Relaxed structures from a DFT study of Ni on Si's site in HfSiO4 (I41/amd)

They can include metastable forms and reference structures, such as a clean host or a free molecule. Learned potentials proposed many of the starting structures, and made any amorphous part.

A periodic cell (Hf16NiO64Si15, charge -2, atomic moments summing to 1.9 μB), relaxed in r2SCAN with forces of up to 0.25 eV/Å left:
96
Lattice="6.5812 -6.5812 5.9708 6.5812 6.5812 5.9708 -6.5812 -6.5812 5.9708" pbc="T T T"
O -1.216 -1.608 2.649
O 1.223 -1.62 2.652
Si 0.003 -1.631 3.719
Hf 3.228 1.649 3.778
O 3.304 -0.434 4.148
O 3.292 -2.859 4.153
O 0 -2.865 4.787
O -0.002 -0.451 4.835
Hf 0.003 -4.935 5.227
Si 3.295 -1.642 5.224
O -4.467 -4.932 5.594
O 4.487 -4.938 5.617
O -2.064 -4.935 5.659
O 2.071 -4.936 5.663
O 2.089 1.644 5.747
O 4.521 1.644 5.661
O 2.078 -1.645 6.296
O 4.503 -1.633 6.301
Hf 6.587 4.965 6.646
Si -3.302 -4.935 6.724
Si 3.305 -4.934 6.731
Hf 6.585 -1.709 6.67
Hf 0.001 -1.644 6.699
Si 3.327 1.645 6.76
O 6.649 -6.248 6.856
O 6.621 -3.661 6.911
O 0 -6.147 7.117
O 0 -3.724 7.115
O 6.581 0.419 7.145
O 6.582 2.856 7.142
O -3.322 -6.156 7.79
O 3.328 -6.153 7.8
O -3.318 -3.716 7.791
O 3.317 -3.714 7.797
O 3.338 0.421 7.827
O 3.339 2.87 7.826
Hf -3.301 -8.213 8.211
Hf 3.305 -8.212 8.208
Ni 6.509 -5.003 8.21
Si -0.007 -4.935 8.21
Hf 3.304 -1.658 8.209
Si 6.583 1.638 8.211
O -1.222 -8.18 8.592
O 1.226 -8.178 8.595
O -1.225 -1.703 8.582
O 1.225 -1.701 8.583
O 5.362 -1.677 8.63
O 7.803 -1.672 8.628
O -1.227 -4.938 9.274
O 1.211 -4.937 9.278
O 5.372 1.644 9.304
O 7.793 1.645 9.306
O 7.855 -4.903 9.507
O 5.268 -4.874 9.566
Si -0.001 -1.695 9.647
Si 0 -8.189 9.661
Si 6.584 -1.658 9.695
Hf 3.294 1.646 9.714
Hf 9.876 1.645 9.727
Hf 3.318 -4.93 9.771
O 3.299 -9.436 10.116
O 3.279 -7.013 10.123
O 3.268 -2.852 10.122
O 9.888 -2.855 10.122
O 3.296 -0.43 10.12
O 9.872 -0.43 10.123
O -0.001 -0.451 10.645
O 0 -9.429 10.672
O 0 -2.889 10.75
O -0.001 -6.996 10.76
O 6.586 -2.823 10.825
O 6.583 -0.42 10.76
Hf 0.015 -11.52 11.202
Si 3.292 -8.224 11.195
Hf -0.011 -4.944 11.193
Hf 6.58 -4.922 11.188
Si 3.293 -1.644 11.196
Si 9.876 -1.645 11.196
O 2.048 -4.937 11.642
O 4.484 -4.939 11.747
O 2.083 -8.21 12.27
O 4.506 -8.228 12.269
O 2.085 -1.67 12.27
O 11.087 -1.658 12.269
O 4.507 -1.642 12.271
O 8.663 -1.639 12.273
Si 3.241 -4.937 12.745
Hf 6.584 -1.642 12.675
O 6.583 -6.172 13.126
O 6.584 -3.697 13.131
O 3.232 -6.161 13.81
O 3.234 -3.713 13.81
Hf 3.279 -8.242 14.184
Si 6.581 -4.937 14.181
O 5.346 -4.934 15.234
O 7.82 -4.933 15.231

A periodic cell (Hf16NiO64Si15, atomic moments summing to 1.9 μB), relaxed in r2SCAN with forces of up to 0.13 eV/Å left:
96
Lattice="6.5812 -6.5812 5.9708 6.5812 6.5812 5.9708 -6.5812 -6.5812 5.9708" pbc="T T T"
O -1.2 -1.604 2.633
O 1.225 -1.643 2.662
Si 0.002 -1.635 3.733
Hf 3.308 1.628 3.74
O 3.313 -0.437 4.143
O 3.297 -2.87 4.154
O -0.006 -2.865 4.8
O -0.043 -0.44 4.834
Hf 0 -4.936 5.224
Si 3.289 -1.648 5.225
O 4.496 -4.981 5.615
O -4.496 -4.893 5.616
O 2.073 -4.943 5.649
O 4.517 1.642 5.643
O -2.072 -4.93 5.65
O 2.086 1.652 5.667
O 2.066 -1.64 6.296
O 4.5 -1.624 6.307
Si -3.302 -4.938 6.717
Si 3.302 -4.935 6.716
Hf -0.009 -1.647 6.71
Hf 6.567 -1.627 6.708
Si 3.307 1.648 6.731
Hf 6.599 4.918 6.709
O 6.754 -6.166 6.984
O 6.408 -3.706 6.984
O 0.004 -6.152 7.125
O -0.003 -3.72 7.126
O 6.577 0.432 7.135
O 6.586 2.858 7.136
O -3.292 -6.162 7.787
O 3.333 -6.136 7.816
O -3.332 -3.736 7.817
O 3.293 -3.713 7.788
O 3.301 0.433 7.808
O 3.316 2.87 7.802
Hf -3.287 -8.231 8.21
Hf 3.3 -8.218 8.213
Si 0 -4.936 8.201
Ni 6.582 -4.936 8.21
Hf 3.287 -1.642 8.21
Si 6.582 1.645 8.219
O -1.212 -8.216 8.612
O 1.226 -8.202 8.618
O -1.226 -1.671 8.619
O 1.212 -1.656 8.612
O 7.782 -1.688 8.605
O 5.357 -1.647 8.633
O -1.212 -4.941 9.285
O 1.213 -4.932 9.284
O 5.365 1.648 9.294
O 7.798 1.641 9.295
O 7.812 -5.109 9.436
O 5.351 -4.764 9.436
Si 0.004 -8.211 9.689
Hf 3.273 -4.921 9.715
Si -0.004 -1.662 9.69
Si 6.58 -1.657 9.704
Hf 9.87 1.636 9.707
Hf 3.292 1.655 9.711
O 3.305 -9.428 10.105
O 3.296 -6.998 10.125
O 3.27 -2.854 10.113
O 9.868 -2.874 10.124
O 3.285 -0.421 10.125
O 9.858 -0.446 10.105
O 0.006 -9.432 10.752
O -0.004 -7.001 10.777
O 0.003 -2.872 10.777
O 6.626 -2.851 10.805
O -0.007 -0.441 10.753
O 6.588 -0.428 10.771
Hf 0.001 -11.518 11.163
Si 3.286 -8.222 11.195
Hf 0.002 -4.937 11.196
Hf 6.581 -4.937 11.228
Si 9.877 -1.651 11.196
Si 3.293 -1.643 11.195
O 2.064 -4.933 11.614
O 4.497 -4.942 11.639
O 2.061 -8.232 12.265
O 4.492 -8.242 12.286
O 2.083 -1.668 12.277
O 4.516 -1.652 12.266
O 8.672 -1.632 12.287
O 11.101 -1.641 12.267
Si 3.275 -4.941 12.702
Hf 6.59 -1.644 12.682
O 6.578 -6.158 13.113
O 6.586 -3.714 13.113
O 3.266 -6.163 13.772
O 3.28 -3.724 13.779
Hf 3.281 -8.236 14.178
Si 6.581 -4.936 14.181
O 5.36 -4.941 15.25
O 7.803 -4.932 15.249

A periodic cell (Hf16NiO64Si15, atomic moments summing to 3.7 μB), relaxed in r2SCAN with forces of up to 0.11 eV/Å left:
96
Lattice="6.5812 -6.5812 5.9708 6.5812 6.5812 5.9708 -6.5812 -6.5812 5.9708" pbc="T T T"
O -1.214 -1.63 2.647
O 1.216 -1.629 2.649
Si 0 -1.636 3.728
Hf 3.325 1.644 3.757
O 3.292 -2.861 4.148
O 3.301 -0.429 4.149
O 0 -2.86 4.802
O -0.001 -0.43 4.819
Hf 0 -4.936 5.224
Si 3.292 -1.645 5.225
O -4.507 -4.935 5.631
O -2.076 -4.936 5.648
O 2.077 -4.937 5.647
O 4.507 -4.938 5.63
O 2.085 1.644 5.683
O 4.52 1.645 5.65
O 2.076 -1.645 6.302
O 4.508 -1.636 6.301
Si -3.3 -4.936 6.722
Si 3.301 -4.937 6.722
Hf 0 -1.647 6.709
Hf 6.583 -1.611 6.692
Si 3.308 1.645 6.739
Hf 6.583 4.901 6.691
O 6.581 -6.213 6.995
O 6.581 -3.659 6.995
O 0 -6.151 7.121
O 0.001 -3.721 7.121
O 6.581 0.436 7.137
O 6.581 2.855 7.138
O -3.306 -6.153 7.801
O 3.306 -6.151 7.802
O -3.306 -3.722 7.803
O 3.307 -3.722 7.801
O 3.313 0.425 7.811
O 3.313 2.864 7.811
Hf -3.294 -8.224 8.209
Hf 3.295 -8.224 8.211
Si 0 -4.936 8.199
Ni 6.582 -4.936 8.21
Hf 3.294 -1.649 8.211
Si 6.582 1.645 8.221
O -1.219 -8.204 8.609
O 1.22 -8.204 8.609
O -1.22 -1.668 8.61
O 1.22 -1.668 8.609
O 5.366 -1.662 8.619
O 7.796 -1.662 8.619
O -1.209 -4.936 9.283
O 1.209 -4.937 9.283
O 5.366 1.644 9.298
O 7.797 1.645 9.299
O 5.305 -4.938 9.425
O 7.858 -4.938 9.425
Si 0 -8.21 9.681
Hf 3.257 -4.936 9.731
Si 0.001 -1.663 9.681
Si 6.581 -1.656 9.698
Hf 3.293 1.645 9.713
Hf 9.869 1.645 9.709
O 3.291 -9.442 10.118
O 3.283 -7.009 10.12
O 3.282 -2.863 10.119
O 9.88 -2.863 10.12
O 3.29 -0.43 10.119
O 9.872 -0.431 10.118
O -0.001 -9.433 10.737
O 0.001 -0.44 10.737
O -0.001 -6.998 10.769
O 0 -2.875 10.769
O 6.583 -2.863 10.789
O 6.582 -0.432 10.773
Hf 0.001 -11.518 11.167
Si 3.29 -8.226 11.195
Hf 0.002 -4.936 11.197
Hf 6.581 -4.937 11.225
Si 3.29 -1.647 11.195
Si 9.873 -1.647 11.196
O 2.062 -4.936 11.622
O 4.497 -4.935 11.654
O 2.073 -8.219 12.27
O 4.506 -8.228 12.273
O 2.074 -1.655 12.271
O 11.09 -1.654 12.271
O 4.506 -1.647 12.272
O 8.658 -1.646 12.274
Si 3.274 -4.936 12.71
Hf 6.581 -1.644 12.679
O 6.582 -6.158 13.111
O 6.583 -3.714 13.111
O 3.269 -6.157 13.781
O 3.269 -3.717 13.782
Hf 3.287 -8.23 14.179
Si 6.582 -4.936 14.181
O 5.36 -4.937 15.251
O 7.804 -4.936 15.251

A periodic cell (Hf16NiO64Si15, charge +2), relaxed in r2SCAN with forces of up to 0.15 eV/Å left:
96
Lattice="6.5812 -6.5812 5.9708 6.5812 6.5812 5.9708 -6.5812 -6.5812 5.9708" pbc="T T T"
O -1.211 -1.622 2.646
O 1.212 -1.621 2.647
Si 0 -1.632 3.737
Hf 3.356 1.645 3.725
O 3.288 -2.86 4.141
O 3.294 -0.421 4.149
O 0.001 -2.86 4.804
O -0.001 -0.423 4.826
Hf 0.001 -4.937 5.225
Si 3.292 -1.645 5.224
O -4.516 -4.936 5.626
O -2.077 -4.936 5.644
O 2.078 -4.936 5.645
O 4.516 -4.934 5.626
O 2.081 1.647 5.639
O 4.52 1.645 5.636
O 2.077 -1.648 6.307
O 4.515 -1.644 6.301
Si -3.304 -4.937 6.713
Si 3.305 -4.936 6.713
Hf 0 -1.653 6.716
Hf 6.581 -1.58 6.725
Si 3.305 1.645 6.717
Hf 6.581 4.873 6.726
O 6.581 -6.141 7.007
O 6.58 -3.729 7.012
O 0.001 -6.156 7.124
O 0 -3.717 7.124
O 6.582 0.442 7.134
O 6.582 2.85 7.136
O -3.31 -6.148 7.803
O 3.313 -6.148 7.803
O -3.316 -3.726 7.805
O 3.314 -3.725 7.804
O 3.301 0.426 7.792
O 3.301 2.864 7.793
Hf -3.29 -8.227 8.21
Hf 3.291 -8.227 8.209
Si 0.001 -4.937 8.191
Ni 6.582 -4.934 8.21
Hf 3.291 -1.645 8.21
Si 6.582 1.646 8.229
O -1.218 -8.217 8.628
O 1.22 -8.217 8.628
O -1.218 -1.657 8.627
O 1.219 -1.656 8.628
O 5.37 -1.667 8.617
O 7.793 -1.667 8.616
O -1.203 -4.936 9.285
O 1.204 -4.936 9.285
O 5.362 1.644 9.297
O 7.801 1.644 9.296
O 7.788 -4.957 9.411
O 5.376 -4.94 9.411
Si 0.001 -8.213 9.703
Hf 3.227 -4.936 9.693
Si 0 -1.659 9.703
Si 6.582 -1.66 9.707
Hf 3.298 1.645 9.703
Hf 9.866 1.644 9.705
O 3.294 -9.441 10.113
O 3.289 -7.002 10.12
O 3.289 -2.87 10.119
O 9.873 -2.87 10.119
O 3.293 -0.431 10.114
O 9.871 -0.431 10.113
O 0 -9.436 10.782
O 0.001 -6.997 10.784
O 0 -2.874 10.786
O 6.583 -2.873 10.791
O 0.001 -0.435 10.78
O 6.581 -0.433 10.777
Hf -0.001 -11.517 11.123
Si 3.29 -8.226 11.196
Hf 0 -4.935 11.195
Si 3.29 -1.647 11.196
Si 9.873 -1.647 11.195
Hf 6.582 -4.938 11.268
O 2.062 -4.936 11.606
O 4.501 -4.936 11.61
O 2.067 -8.225 12.272
O 4.504 -8.231 12.279
O 2.067 -1.648 12.272
O 4.506 -1.645 12.278
O 8.658 -1.644 12.278
O 11.097 -1.648 12.271
Si 3.277 -4.936 12.687
Hf 6.583 -1.639 12.687
O 6.582 -6.159 13.114
O 6.582 -3.714 13.114
O 3.28 -6.155 13.763
O 3.28 -3.718 13.764
Hf 3.291 -8.227 14.182
Si 6.582 -4.936 14.18
O 5.359 -4.936 15.247
O 7.804 -4.936 15.248

A periodic cell (Hf16NiO64Si15, charge +2, atomic moments summing to 1.8 μB), relaxed in r2SCAN with forces of up to 0.12 eV/Å left:
96
Lattice="6.5812 -6.5812 5.9708 6.5812 6.5812 5.9708 -6.5812 -6.5812 5.9708" pbc="T T T"
O -1.209 -1.623 2.645
O 1.21 -1.622 2.645
Si 0 -1.632 3.736
Hf 3.349 1.644 3.73
O 3.287 -2.859 4.142
O 3.295 -0.422 4.15
O 0 -2.861 4.803
O -0.001 -0.426 4.827
Hf 0 -4.936 5.224
Si 3.292 -1.644 5.225
O -4.511 -4.936 5.625
O -2.076 -4.936 5.647
O 2.077 -4.937 5.646
O 4.511 -4.936 5.623
O 2.085 1.646 5.647
O 4.52 1.646 5.639
O 2.078 -1.65 6.307
O 4.515 -1.643 6.3
Si -3.305 -4.936 6.714
Si 3.305 -4.936 6.713
Hf 0 -1.65 6.713
Hf 6.582 -1.586 6.718
Si 3.305 1.645 6.722
Hf 6.582 4.878 6.719
O 6.581 -6.141 6.999
O 6.58 -3.729 7.001
O 0 -6.154 7.125
O 0.001 -3.719 7.125
O 6.581 0.439 7.135
O 6.582 2.852 7.137
O -3.311 -6.147 7.803
O 3.313 -6.146 7.804
O -3.314 -3.727 7.806
O 3.313 -3.728 7.805
O 3.304 0.427 7.797
O 3.305 2.863 7.798
Hf -3.292 -8.226 8.211
Hf 3.292 -8.226 8.212
Si 0 -4.936 8.194
Ni 6.582 -4.935 8.21
Hf 3.291 -1.647 8.21
Si 6.582 1.645 8.226
O -1.218 -8.213 8.623
O 1.219 -8.213 8.623
O -1.218 -1.66 8.623
O 1.219 -1.659 8.623
O 5.372 -1.667 8.616
O 7.791 -1.667 8.615
O -1.206 -4.936 9.285
O 1.207 -4.936 9.284
O 5.364 1.644 9.295
O 7.799 1.644 9.296
O 5.376 -4.939 9.42
O 7.787 -4.947 9.42
Si 0 -8.212 9.697
Hf 3.232 -4.937 9.703
Si 0 -1.66 9.698
Si 6.581 -1.66 9.706
Hf 3.295 1.645 9.709
Hf 9.868 1.645 9.706
O 3.295 -9.44 10.113
O 3.288 -7.003 10.12
O 3.288 -2.869 10.119
O 9.875 -2.869 10.119
O 3.295 -0.432 10.113
O 9.868 -0.433 10.113
O 0 -9.433 10.773
O 0 -6.997 10.781
O 0 -2.874 10.781
O 6.583 -2.868 10.794
O 0 -0.439 10.774
O 6.582 -0.433 10.775
Hf 0.001 -11.517 11.129
Si 3.29 -8.225 11.196
Hf 0.002 -4.936 11.196
Si 3.289 -1.647 11.195
Si 9.874 -1.647 11.196
Hf 6.581 -4.938 11.262
O 2.062 -4.936 11.61
O 4.498 -4.936 11.618
O 2.067 -8.224 12.27
O 4.504 -8.232 12.278
O 2.068 -1.649 12.271
O 4.504 -1.643 12.277
O 8.66 -1.642 12.278
O 11.096 -1.649 12.272
Si 3.277 -4.936 12.693
Hf 6.582 -1.642 12.684
O 6.582 -6.156 13.112
O 6.582 -3.717 13.112
O 3.277 -6.155 13.768
O 3.277 -3.718 13.768
Hf 3.29 -8.228 14.179
Si 6.582 -4.936 14.181
O 5.362 -4.936 15.25
O 7.801 -4.936 15.249

A periodic cell (Hf16NiO64Si15, charge -4), relaxed in r2SCAN with forces of up to 0.13 eV/Å left:
96
Lattice="6.5812 -6.5812 5.9708 6.5812 6.5812 5.9708 -6.5812 -6.5812 5.9708" pbc="T T T"
O -1.231 -1.652 2.637
O 1.216 -1.7 2.676
Si -0.026 -1.662 3.727
O 1.29 0.779 3.656
Hf 3.074 1.645 3.664
O 3.432 -0.467 4.126
O 3.284 -2.88 4.154
O -0.001 -2.918 4.777
O -0.238 -0.565 4.905
Hf -0.012 -4.959 5.221
Si 3.3 -1.646 5.209
O -2.076 -4.958 5.615
O -4.467 -4.925 5.588
O 4.473 -4.911 5.628
O 2.059 -4.947 5.65
O 4.536 1.665 5.691
O 2.072 1.799 5.685
O 4.481 -1.659 6.319
O 2.054 -1.619 6.252
Si -3.3 -4.925 6.715
Si 3.284 -4.929 6.727
Hf 6.573 -1.692 6.666
Hf -0.032 -1.646 6.71
Si 3.297 1.686 6.714
Hf 6.577 5.045 6.687
O 6.564 -6.208 6.975
O 6.684 -3.611 6.991
O -0.013 -6.162 7.118
O -0.021 -3.737 7.118
O 6.582 0.426 7.127
O 6.584 2.867 7.133
O -3.252 -6.179 7.742
O -3.146 -3.676 7.731
O 3.288 -6.16 7.777
O 3.265 -3.698 7.776
O 3.27 0.439 7.775
O 3.317 2.881 7.827
Hf -3.303 -8.211 8.218
Hf 3.297 -8.209 8.203
Si -0.028 -4.949 8.219
Hf 3.29 -1.645 8.192
Si 6.583 1.647 8.189
Ni 7.288 -4.654 8.411
O -1.219 -8.213 8.581
O 1.226 -8.203 8.615
O -1.221 -1.658 8.605
O 1.227 -1.694 8.593
O 5.348 -1.653 8.627
O 7.805 -1.58 8.625
O -1.239 -4.954 9.29
O 1.206 -4.939 9.27
O 5.361 1.626 9.273
O 7.794 1.63 9.286
O 5.282 -4.915 9.395
Si -0.012 -8.211 9.668
Hf 3.385 -4.931 9.731
Si 0.007 -1.669 9.667
Si 6.58 -1.673 9.683
Hf 9.886 1.644 9.707
Hf 3.268 1.652 9.691
O 3.302 -9.437 10.124
O 3.283 -7.021 10.109
O 3.272 -2.843 10.111
O 9.853 -2.834 10.081
O 3.283 -0.427 10.1
O 9.879 -0.415 10.129
O -0.044 -9.438 10.702
O -0.002 -2.87 10.749
O 0.022 -0.431 10.683
O -0.009 -7.005 10.752
O 6.559 -2.826 10.822
O 6.572 -0.434 10.758
Hf 6.564 -4.99 10.971
Si 3.286 -8.22 11.195
Hf -0.034 -4.928 11.174
Si 3.283 -1.637 11.187
Si 9.861 -1.649 11.181
Hf -0.002 -11.526 11.348
O 2.043 -4.933 11.631
O 4.483 -4.955 11.682
O 2.07 -8.202 12.258
O 4.472 -8.236 12.298
O 11.071 -1.663 12.256
O 2.078 -1.638 12.269
O 4.497 -1.647 12.258
O 8.651 -1.639 12.265
Si 3.253 -4.936 12.707
Hf 6.57 -1.683 12.675
O 6.607 -6.189 13.138
O 6.56 -3.688 13.154
O 3.253 -6.154 13.787
O 3.26 -3.713 13.781
Hf 3.277 -8.237 14.177
Si 6.577 -4.943 14.176
O 5.336 -4.958 15.234
O 7.814 -4.924 15.237

A periodic cell (Hf16NiO64Si15, charge -3, atomic moments summing to 1 μB), relaxed in r2SCAN with forces of up to 0.12 eV/Å left:
96
Lattice="6.5812 -6.5812 5.9708 6.5812 6.5812 5.9708 -6.5812 -6.5812 5.9708" pbc="T T T"
O -1.208 -1.613 2.638
O 1.243 -1.641 2.68
Si 0.002 -1.628 3.717
Hf 3.221 1.631 3.792
O 3.337 -0.454 4.138
O 3.305 -2.877 4.169
O -0.006 -2.868 4.786
O -0.062 -0.467 4.848
Hf 0.002 -4.936 5.226
Si 3.291 -1.646 5.224
O 4.47 -4.998 5.603
O -4.465 -4.871 5.598
O -2.066 -4.93 5.663
O 2.069 -4.942 5.664
O 4.532 1.644 5.675
O 2.094 1.685 5.775
O 2.06 -1.632 6.279
O 4.483 -1.6 6.311
Si -3.306 -4.937 6.73
Si 3.308 -4.935 6.732
Hf 6.567 -1.717 6.657
Hf -0.011 -1.639 6.701
Hf 6.597 4.997 6.653
Si 3.337 1.657 6.771
O 6.792 -6.257 6.863
O 6.399 -3.625 6.875
O 0.003 -6.147 7.114
O -0.002 -3.725 7.114
O 6.571 0.426 7.144
O 6.594 2.862 7.144
O -3.297 -6.178 7.767
O 3.324 -6.145 7.812
O -3.324 -3.728 7.81
O 3.295 -3.694 7.769
O 3.331 0.431 7.837
O 3.358 2.882 7.837
Hf -3.295 -8.222 8.21
Hf 3.316 -8.202 8.209
Ni 6.552 -4.967 8.21
Si 0 -4.936 8.212
Hf 3.296 -1.651 8.21
Si 6.582 1.644 8.209
O -1.213 -8.186 8.583
O 1.238 -8.159 8.584
O -1.237 -1.715 8.582
O 1.214 -1.687 8.583
O 7.79 -1.679 8.61
O 5.34 -1.651 8.653
O -1.219 -4.948 9.275
O 1.217 -4.925 9.277
O 5.371 1.648 9.306
O 7.793 1.643 9.306
O 7.893 -5.121 9.546
Si 0.012 -8.181 9.65
O 5.261 -4.726 9.557
Si -0.013 -1.693 9.648
Si 6.582 -1.661 9.689
Hf 9.88 1.633 9.722
Hf 3.285 1.657 9.718
Hf 3.353 -4.92 9.766
O 3.308 -9.427 10.11
O 3.294 -7.012 10.126
O 9.87 -2.86 10.126
O 3.241 -2.835 10.109
O 3.278 -0.413 10.141
O 9.857 -0.443 10.112
O 0.041 -9.424 10.645
O -0.042 -0.45 10.642
O -0.001 -6.986 10.746
O 0.002 -2.887 10.746
O 6.647 -2.82 10.821
O 6.588 -0.421 10.757
Hf 6.582 -4.934 11.129
Si 3.289 -8.224 11.195
Hf -0.002 -4.938 11.195
Si 3.293 -1.644 11.196
Si 9.875 -1.648 11.195
Hf 0.002 -11.518 11.262
O 2.05 -4.935 11.645
O 4.487 -4.979 11.748
O 2.078 -8.229 12.265
O 4.493 -8.243 12.28
O 2.101 -1.697 12.282
O 4.524 -1.659 12.25
O 8.672 -1.629 12.28
O 11.087 -1.643 12.265
Si 3.244 -4.949 12.743
Hf 6.595 -1.651 12.672
O 6.582 -6.177 13.131
O 6.582 -3.696 13.131
O 3.22 -6.174 13.809
O 3.249 -3.724 13.809
Hf 3.266 -8.252 14.183
Si 6.582 -4.936 14.181
O 5.341 -4.936 15.23
O 7.822 -4.936 15.231

A periodic cell (Hf16NiO64Si15, charge -1, atomic moments summing to 2.9 μB), relaxed in r2SCAN with forces of up to 0.16 eV/Å left:
96
Lattice="6.5812 -6.5812 5.9708 6.5812 6.5812 5.9708 -6.5812 -6.5812 5.9708" pbc="T T T"
O -1.215 -1.629 2.651
O 1.218 -1.63 2.654
Si 0 -1.638 3.728
Hf 3.278 1.644 3.767
O 3.29 -2.861 4.15
O 3.306 -0.433 4.148
O 0 -2.867 4.798
O -0.001 -0.448 4.833
Hf 0 -4.936 5.223
Si 3.292 -1.645 5.225
O -4.488 -4.935 5.617
O 4.489 -4.938 5.616
O -2.069 -4.936 5.652
O 2.07 -4.938 5.651
O 2.085 1.644 5.71
O 4.521 1.645 5.655
O 2.076 -1.647 6.3
O 4.504 -1.632 6.302
Si -3.299 -4.937 6.722
Si 3.299 -4.937 6.722
Hf 6.582 -1.657 6.681
Hf 0 -1.645 6.707
Si 3.315 1.645 6.747
Hf 6.583 4.948 6.682
O 6.582 -6.219 6.956
O 6.581 -3.652 6.956
O 0 -6.15 7.121
O 0.001 -3.722 7.122
O 6.581 0.429 7.139
O 6.581 2.861 7.139
O -3.306 -6.155 7.795
O 3.307 -6.152 7.798
O -3.306 -3.72 7.798
O 3.307 -3.72 7.797
O 3.32 0.424 7.818
O 3.32 2.866 7.817
Hf -3.299 -8.22 8.21
Hf 3.299 -8.219 8.212
Si 0 -4.936 8.206
Ni 6.582 -4.936 8.21
Hf 3.298 -1.653 8.21
Si 6.582 1.645 8.214
O -1.221 -8.197 8.601
O 1.222 -8.197 8.603
O -1.222 -1.676 8.603
O 1.221 -1.675 8.601
O 5.364 -1.662 8.624
O 7.798 -1.662 8.623
O -1.215 -4.936 9.282
O 1.216 -4.937 9.281
O 5.367 1.644 9.298
O 7.796 1.645 9.299
O 5.298 -4.936 9.464
O 7.865 -4.938 9.464
Si 0 -8.203 9.672
Hf 3.303 -4.936 9.741
Si 0 -1.67 9.672
Si 6.581 -1.654 9.699
Hf 3.29 1.645 9.714
Hf 9.872 1.645 9.711
O 3.295 -9.441 10.118
O 3.279 -7.013 10.12
O 3.277 -2.858 10.117
O 9.884 -2.859 10.119
O 3.293 -0.43 10.12
O 9.869 -0.432 10.118
O -0.001 -9.433 10.71
O 0.001 -0.44 10.71
O -0.001 -6.997 10.764
O 0 -2.876 10.764
O 6.583 -2.844 10.804
O 6.582 -0.425 10.77
Hf 0.001 -11.518 11.199
Si 3.29 -8.226 11.195
Hf 0.002 -4.937 11.197
Hf 6.581 -4.937 11.193
Si 3.29 -1.647 11.195
Si 9.873 -1.647 11.196
O 2.061 -4.936 11.627
O 4.497 -4.935 11.682
O 2.077 -8.216 12.27
O 4.506 -8.231 12.272
O 2.079 -1.66 12.272
O 11.086 -1.658 12.272
O 4.506 -1.644 12.271
O 8.659 -1.642 12.273
Si 3.267 -4.937 12.719
Hf 6.581 -1.647 12.678
O 6.582 -6.163 13.116
O 6.583 -3.709 13.116
O 3.261 -6.159 13.788
O 3.262 -3.715 13.789
Hf 3.282 -8.235 14.178
Si 6.581 -4.936 14.181
O 5.355 -4.937 15.246
O 7.808 -4.936 15.245

A periodic cell (Hf16NiO64Si15, charge +1, atomic moments summing to 1 μB), relaxed in r2SCAN with forces of up to 0.15 eV/Å left:
96
Lattice="6.5812 -6.5812 5.9708 6.5812 6.5812 5.9708 -6.5812 -6.5812 5.9708" pbc="T T T"
O -1.209 -1.622 2.643
O 1.211 -1.623 2.644
Si 0 -1.633 3.736
Hf 3.347 1.646 3.729
O 3.287 -2.859 4.141
O 3.293 -0.422 4.148
O -0.001 -2.86 4.804
O 0 -0.424 4.825
Hf 0.001 -4.937 5.225
Si 3.292 -1.645 5.224
O -4.513 -4.936 5.626
O -2.076 -4.935 5.645
O 2.076 -4.937 5.645
O 4.513 -4.936 5.626
O 2.083 1.643 5.644
O 4.52 1.645 5.637
O 2.077 -1.649 6.308
O 4.515 -1.644 6.301
Si -3.303 -4.937 6.713
Si 3.303 -4.937 6.714
Hf 0.001 -1.654 6.715
Hf 6.581 -1.59 6.721
Si 3.305 1.645 6.721
Hf 6.58 4.88 6.722
O 6.582 -6.137 6.998
O 6.58 -3.735 6.999
O -0.001 -6.154 7.125
O 0.002 -3.719 7.125
O 6.583 0.439 7.133
O 6.581 2.851 7.134
O -3.312 -6.146 7.805
O 3.314 -6.146 7.806
O -3.314 -3.727 7.807
O 3.314 -3.726 7.805
O 3.303 0.426 7.796
O 3.302 2.864 7.796
Hf -3.29 -8.227 8.21
Hf 3.291 -8.227 8.209
Si 0.001 -4.936 8.194
Ni 6.582 -4.936 8.21
Hf 3.291 -1.646 8.21
Si 6.581 1.645 8.226
O -1.218 -8.215 8.624
O 1.219 -8.215 8.625
O -1.218 -1.657 8.624
O 1.219 -1.658 8.624
O 5.372 -1.667 8.615
O 7.791 -1.669 8.613
O -1.206 -4.935 9.286
O 1.207 -4.937 9.287
O 5.364 1.643 9.296
O 7.799 1.646 9.296
O 5.381 -4.937 9.421
O 7.783 -4.94 9.421
Si 0 -8.212 9.7
Hf 3.236 -4.937 9.697
Si 0.001 -1.66 9.7
Si 6.582 -1.658 9.707
Hf 3.299 1.645 9.705
Hf 9.864 1.644 9.707
O 3.296 -9.44 10.111
O 3.29 -7.003 10.12
O 3.289 -2.869 10.119
O 9.873 -2.87 10.12
O 3.294 -0.432 10.113
O 9.868 -0.432 10.111
O -0.001 -9.435 10.776
O 0 -6.997 10.784
O 0.001 -2.875 10.783
O 6.582 -2.869 10.794
O 0.002 -0.438 10.776
O 6.582 -0.432 10.775
Hf -0.001 -11.517 11.121
Si 3.291 -8.227 11.196
Hf -0.001 -4.936 11.195
Si 3.29 -1.647 11.196
Si 9.873 -1.646 11.195
Hf 6.582 -4.936 11.27
O 2.062 -4.936 11.607
O 4.498 -4.935 11.615
O 2.067 -8.226 12.271
O 4.504 -8.232 12.28
O 2.068 -1.648 12.272
O 4.505 -1.643 12.279
O 8.659 -1.641 12.28
O 11.096 -1.647 12.271
Si 3.276 -4.936 12.691
Hf 6.582 -1.637 12.685
O 6.581 -6.16 13.115
O 6.582 -3.713 13.115
O 3.279 -6.155 13.766
O 3.279 -3.718 13.768
Hf 3.291 -8.228 14.182
Si 6.582 -4.936 14.181
O 5.358 -4.937 15.246
O 7.805 -4.936 15.247
